{"formula": "δ′-NbN", "case": "[0001] axis strained uniaxially by +0.8%", "xc": "GGA-PBEsol", "average volume per atom [Å3/atom]": 10.5, "expt.": "unstrained NbN (P63/mmc): volume = 10.55 Å³/atom (diffraction)"}
{"formula": "AlB2-type HfB2", "sg": "P6/mmm", "xc": "PW91", "average volume per atom [Å3/atom]": 10.0, "expt.": "volume = 9.90 Å³/atom (diffraction)"}
{"formula": "3R-MoS2", "sg": "R3m", "case": "+2.4% uniaxial strain along [11-20]", "xc": "GFN1-xTB (tight binding)", "remark": "doubtful: it relaxed to a cell whose proportions differ from the given one's by over 8%", "average volume per atom [Å3/atom]": 18.0, "expt.": "unstrained MoS2 (R3m): volume = 17.61 Å³/atom (diffraction)"}
{"formula": "Hf3ZrO8", "sg": "Pmm2", "case": "+1.6% (001) biaxial strain", "xc": "GGA-PBE", "average volume per atom [Å3/atom]": 11.6}